Computed values

Calculations on the (100) surface of K2Na3Cl5 [I4/mmm] (4.2 Å film) with PBE+D3 yield an E_vac − E_VBM of 6.28 eV.
As measured, the (110) surface of CdTe (F-43m) has an ionisation energy of 5.78 eV ((110) face, photothreshold). Calculations on the (110) surface of zinc-blende CdTe (9.3 Å thick layer) with revPBE yield an E_vac − E_VBM of 5.15 eV.
With LDA, we obtain for the (111) surface of cubic C [Fd-3m] (H-terminated 6.2 Å slab) an E_vac − E_VBM of 4.06 eV.
With HSE06@PBE, we obtain for a nanosheet of monoclinic MoSSe [Cm] (1L) an E_vac − E_VBM of 5.68 eV.
With PBEsol, we obtain for the (100) surface of Bi2NbVO8 [I-4m2] (11.1 Å film) an E_vac − E_VBM of 7.23 eV.
With r2SCAN, we obtain for the (001) surface of rock-salt YN [Fm-3m] (9.7 Å thick layer) an E_vac − E_VBM of 3.29 eV.
With LDA, we obtain for the (11-20) surface of trigonal CaZn2Sb2 [P-3m1] (4.4 Å thick layer) an E_vac − E_VBM of 4.74 eV.
With HSE03, we obtain for a nanosheet of massicot (PbO) (thickness of 2 layers) an E_vac − E_VBM of 5.26 eV.
With PBE0@PBE, we obtain for a sheet of InGaSSe [R3m] (4 layers) (remark: doubtful) an E_vac − E_VBM of 6.24 eV.
Calculations on the (11-20) surface of rhombohedral MgPbSSe [R3m] (4.0 Å thick layer) with PBEsol yield an E_vac − E_VBM of 5.33 eV.
With HSEsol, we obtain for the (11-20) surface of SnGe2Se2Te [P3m1] (8.3 Å film) an E_vac − E_VBM of 5.25 eV.
Measurements on AlAs (F-43m) find an ionisation energy of 6 eV. Calculations on the (110) surface of zinc-blende AlAs [F-43m] (6.1 Å thick layer) with HSE06@PBE yield an E_vac − E_VBM of 5.77 eV.
Calculations on the (110) surface of Cs2LiCl3 [Cmcm] (12.6 Å film) with PBE yield an E_vac − E_VBM of 5.57 eV.
With PBEsol, we obtain for a (110) film of InN (about 11 Å thick) an E_vac − E_VBM of 5.30 eV.
With LDA, we obtain for the (110) surface of chalcopyrite MgSiAs2 (10.5 Å thick layer) an E_vac − E_VBM of 5.38 eV.
Measurements on GeSe (orthorhombic layered, Pnma) find an ionisation energy of 5.48 eV (XPS). Calculations on a nanosheet of alpha-GeSe [Pnma] (1L) with rev-vdW-DF2 yield an E_vac − E_VBM of 4.68 eV.
Calculations on a nanosheet of orthorhombic InCr3O4Cl4 [Pmm2] (1L) with LDA+U (remark: doubtful) yield an E_vac − E_VBM of 6.57 eV.
With LDA, we obtain for a neutral Mo-on-W antisite (site 1 of 2) in a sheet of W2MoS6 (27-atom cell) an E_vac − E_VBM of 6.05 eV.
With PBE, we obtain for a (0001) film of Ga2O3 (about 9 Å thick) an E_vac − E_VBM of 6.88 eV.
Calculations on the (11-20) surface of InGaSb2 [P3m1] (6.7 Å film) with PBE+D3(BJ) yield an E_vac − E_VBM of 4.75 eV.
With HSE06@PBE, we obtain for a nanosheet of monoclinic WSSe [Cm] (1L) (remark: doubtful) an E_vac − E_VBM of 5.96 eV.
As measured, SnO2 (P42/mnm) has an ionisation energy of 8.6 eV. With HSE06@PBE, we obtain for the (0001) surface of trigonal SnO2 [P3121] (6.4 Å thick layer) an E_vac − E_VBM of 9.38 eV.
Calculations on the (010) surface of monoclinic Li2GaAlO4 [C2/m] (7.2 Å thick layer) with PBE yield an E_vac − E_VBM of 5.83 eV.
Calculations on the (11-20) surface of rhombohedral InAlSb2 [R3m] (8.9 Å thick layer) with PBEsol yield an E_vac − E_VBM of 4.66 eV.